DFT results

decomposition of adsorbed Al(CH3CH(CH2)CH3)2(Me-amd) to adsorbed Al(CH3CH(CH2)CH3)(Me-amd) and CH3CH(CH2)CH3 on the (111) surface of Al3Sc terminated by aluminum and scandium, Me-amd: N,N'-dimethylacetamidinate by RPBE//rev-vdW-DF2 (remark: this method puts whole depositions too far uphill) → surface reaction energy ΔE, each adsorbate in its own cell -0.49 eV
am-Al2O3 with a surface OH concentration of 7.2 per nm², surface O atom (bonded to H and 2 Al; donating an H bond to O; 2.6 Å below the adsorbate-free surface's top heavy atom) beside intact adsorbed SiMeCl3, surface coverage 0.90 nm⁻² by r²SCAN+rVV10 (remark: one small patch, and a learned potential made the glass; the surface is metastable, as it has a lower form; at best metastable, as a reacted form is lower; a bond of the surface opens) → bond distance R(O–H) 1.00 Å, smallest bond length d(O–Al) 1.77 Å, longest O–Al bond length 1.78 Å, H···O distance as donor D in D–H···O 1.70 Å
pristine Ru(0001), reaction Ru(tmm)(CO)3 → Ru(tmm)(CO)2* + CO* (Ru(tmm)(CO)3 = tricarbonyl(trimethylenemethane)ruthenium) at a full inhibitor layer of thiophene (bound by thiophene → C4H4S*; 2.5 per nm²), less one molecule per cell,, 1.57 nm² periodic slab, gas held at 10 Pa by transition-state theory on rev-vdW-DF2//r²SCAN+rVV10 (remark: not checked against measurements; from a constrained structure, not a true saddle; the inhibitors move aside, over an unknown barrier; the top may be a constrained point on the way into the layer; with estimated vibrations) → log10(net TOF / s⁻¹) at 150 °C, without competing reactions -0.3, log10(net TOF / s⁻¹) at 250 °C, without competing reactions -0.4, log10(net TOF / s⁻¹) at 350 °C, without competing reactions -0.4
additional N atom in a-W2N, mean over sampled cells, zero-point vibrations neglected by DFT-r2SCAN (remark: not checked against measurements; the glass itself settled at a saddle, which makes this unsure; leaves out a cell with no converged saddle; exchange with the host's own atoms wasn't searched, and may be easier; for H in metallic glasses such barriers are mostly above the measured ones; a learned potential made the glass) → activation energy for permeation per atom relative to N2 gas 1.17 eV
orthorhombic TiSi in Pnma, Si excess of 0.2 at.% by RPBE + dilute-defect thermodynamics (remark: the same calculation in r2SCAN missed its lab check on diffusion in compounds; a lower path may exist) → Q_eff ∥ c (300 °C, Si antisite-vacancy pair, formation + migration) 2.84 eV, Q_eff ∥ c (300 °C, Ti antisite-vacancy pair, formation + migration) 12.14 eV
Si dangling bond back-bonded to two N and one O near the Si2N2O/Si(001) interface, a-Si2N2O side of interface 2, d = 3.4 Å by DFT-HSE06 (remark: one site in one model; one charge is only metastable; this method missed its lab check; includes rebonding) → configuration-coordinate difference ΔQ between the +1 and 0 charge states 5.1 amu^½ Å
rock-salt TiC in Fm-3m by DFT-PBEsol → lattice parameter along the a axis 4.2931 Å [lab value: a = 4.32 Å]
silanol-terminated SiO2 (α-cristobalite, (101) face) with 4.9 single ≡Si–OH sites per nm², surface O atom (bonded to H and Si, and to Mg of the adsorbate; 0.1 Å above the adsorbate-free surface's top heavy atom) beside intact adsorbed Mg(EtCp)2, surface coverage 0.61 nm⁻² by PBEsol ΔSCF on r²SCAN+rVV10 geometries (remark: its lab check passed, but had no case like this) → oxygen 1s ionisation energy referred to the adsorbate-free surface's vacuum level after calibration against a single measured line 538.59 eV, O 1s binding energy shift relative to the substrate peak 0.65 eV